Within Hartree-Fock, In5P4Sb (Cm) (+2% uniaxial strain along [100]) is found to have a volume per atom of 28.8 Å³/atom. Within HSE, Fr6H2BrCl3 (Cm, #8) is found to have a theoretical band-gap energy of 3.55 eV. Within DFT-LDA, Li2InAsS4 (I-42m, #121) is found to have a formation energy per atom of -0.68 eV atom⁻¹. HfZrPt2S6Se2 (Cm, #8) was studied in revTPSS (remark: doubtful: it includes the strain energy of another functional's geometry), where its formation energy per atom equals -0.94 eV atom⁻¹. Within GGA-PBEsol, Mn2InGa (P4/mmm, #123) (in the Ti2InGa lattice) is found to have a lowest zone-center optical phonon frequency (negative if imaginary) of 66.57 cm-1. Within GGA-PBEsol, Ba2SrMn2O8 (R-3m) (+1.5% biaxial strain in the (0001) plane) is found to have a volume per atom of 15.0 Å³/atom. Heusler MnCo2Si (Fm-3m) (+1% biaxial strain in the (001) plane) was studied in GGA-PBEsol, where its magnetic moment equals 1.25 μ_B/atom. In experiments on unstrained MnCo2Si (L2_1 full Heusler, Fm-3m), the saturation moment per atom is 1.268 μB (4 K, neutron diffraction). CuAu-ordered GaAlAs2 (P-4m2) (-0.75% biaxial strain in the (100) plane) was studied in DD-r2SCANH, where its theoretical band-gap energy equals 1.83 eV. PdAuPtSn2 (P3m1, #156) was studied in PET-OMat-S (machine-learned potential), where its bulk modulus B equals 109 GPa. Within MACE-MPA-0+D3(BJ) (machine-learned potential), La2SSeH2 (P-3m1, #164) is found to have a single-crystal elastic constant C44 of 54.39 GPa, a νH of 0.234, a polycrystalline longitudinal sound velocity of 5.031 km/s, a transverse wave speed cT in a polycrystalline solid of 2.966 km/s and an elastic-constant Debye temperature TD of 371.3 K. In4As2NP (Cm, #8) (ε = +3% along [001], all other strain components zero) was studied in r²SCAN (remark: without LO-TO splitting), where its highest phonon wavenumber at q = 0 (without LO–TO splitting) equals 438 cm-1. MgCrO4 (P21/c) (on the lattice of MgMoO4) was studied in r2SCANh+SOC, where its theoretical lowest direct bandgap equals 3.962 eV. FeSbS (Pmn21) was studied in HSE (remark: doubtful), where its formation energy per atom equals -0.12 eV atom⁻¹. Al4NiZn3 (P4/mmm, #123) was studied in GGA-PBEsol, where its volume per atom equals 14.5 Å³/atom. GdFe2Si2 (I4/mmm, #139) was studied in GGA-PBEsol, where its magnetic moment equals 1.40 μ_B/atom. Zn2STe (P-4m2, #115) (uniaxial [001] strain of -1.6%) was studied in r²SCAN, where its mean transverse normal strain equals 0.545 %.